NiSi2P3 (Cm) / LDA / cell volume per atom 16.8 A^3/atom
Ta2Co2AlAs (I-42d) / PBEsol / cell volume per atom 15.2 A^3/atom
CoAg8 (I4/mmm) / BEEF-vdW / net spin moment 0.20 μB per atom
Mg2Si2SbPAs2 (P1) / SevenNet-0 (machine-learned potential) / Voigt–Reuss–Hill shear modulus 16.84 GPa / Young's modulus (Voigt–Reuss–Hill average) 45.91 GPa / ν_VRH 0.363 / polycrystalline longitudinal sound velocity 4.778 km/s / aggregate shear-wave velocity VS 2.215 km/s / Debye temperature from elastic constants 255.3 K
K2LiMnH6 (P-3m1) / LDA / cell volume per atom 12.4 A^3/atom
CoNiAl6 (P-6m2) / EAM (force field) / elastic stiffness constant C11 -111.1 GPa / elastic stiffness constant C12 232.1 GPa / elastic stiffness constant C13 45.89 GPa / elastic stiffness constant C33 130.5 GPa / elastic stiffness constant C44 2.16 GPa
TaSn (P6_3/mmc) / rSCAN / computed Eg 0.00 eV
SrLa2SnO6 (R-3) / GW (G0W0 from HSE06) / computed lowest direct bandgap 6.380 eV
C14H12Ag2F6N4O4 (P-1) / HSE06+D3(BJ) / formation energy -0.55 eV atom⁻¹
K4CuAgSbBi (Cm), +0.5% uniaxial strain along [001] / PBEsol / harmonic mean of the directional hole effective masses 1.298 mₑ / energy relative to the unstrained structure 0.027 meV atom⁻¹ / uniaxial stress (+ tensile, − compressive) 0.091 GPa
Zr6CrSb2 (P-62m), -1.5% uniaxial deformation along [1-100] / HISS / N(E) within ~0.2 eV of EF 0.400 states/eV per atom / energy relative to the unstrained structure 2.269 meV atom⁻¹ / uniaxial stress (+ tensile, − compressive) -2.405 GPa
Fe5Ga (C2/m), spins ferromagnetic / PBEsol / N(E) within ~0.2 eV of EF 0.658 states/eV per atom / spin polarization P close to the Fermi level 7.93 % / largest atomic spin magnetic moment 2.269 μB
TlInSe (C2/m), +1% biaxial strain in the (001) plane / r²SCAN / N(E) within ~0.2 eV of EF 0.153 states/eV per atom
ZnIn3AsSe4 (P1) / PBEsol / cell volume per atom 26.9 A^3/atom
KRb5Cu2Br4 (C2/m) / PET-MAD-S 1.6 (machine-learned potential) / Voigt–Reuss–Hill shear modulus 6.24 GPa / Young's modulus (Voigt–Reuss–Hill average) 15.71 GPa / ν_VRH 0.258 / polycrystalline longitudinal sound velocity 2.498 km/s / aggregate shear-wave velocity VS 1.427 km/s / Debye temperature from elastic constants 136.7 K
hcp Ru (P63/mmc), +2.25% shear strain between [1-100] and [0001] / SCAN / N(E) within ~0.2 eV of EF 0.762 states/eV per atom / mean Fermi velocity ⟨vF⟩ 6.768 10⁵ m/s
AgInTe2 (Amm2) / PBEsol / formation energy -0.16 eV atom⁻¹; vs measured: AgInTe2 (I-42d): formation enthalpy = -115 kJ/mol (at 298 K, by electromotive force measurements)
Zr2RuNiBi2 (I-42d) / optB88-vdW / cell volume per atom 21.7 A^3/atom
gamma′-Ni3Al (Pm-3m), biaxial ε∥ = +2%, (001) plane / HSE06 / computed Eg 0.00 eV; vs measured: unstrained Ni3Al (Cu3Au type, Pm-3m): band gap = 0 eV (a metal, no gap)
CuAlBr4 (I-4) / r²SCAN / incompressibility 11 GPa
Cd4ZnSe3STe (C2), Imm2 order with 20% unlike pairs / PBEsol (remark: doubtful: it relaxed to a cell whose proportions differ from the given one's by over 8%) / energy difference ΔE with respect to the Imm2 arrangement having 40% dissimilar-atom pairs 1.591 meV atom⁻¹
MgMn4SeTe4 (R3m) / r²SCAN / conduction-band effective mass 3.42 mₑ
InNbF8 (Amm2) / DD-RSH-CAM / computed lowest direct bandgap 9.761 eV / median energy of optical transitions 16.22 eV
Ba2InGaO5 (Cm), (001) biaxial strain, ε∥ = +1%, ε⊥ = 0 / r²SCAN / harmonic mean of the directional hole effective masses 3.373 mₑ / energy relative to the unstrained structure 1.953 meV atom⁻¹ / average in-plane stress (tensile positive) 2.242 GPa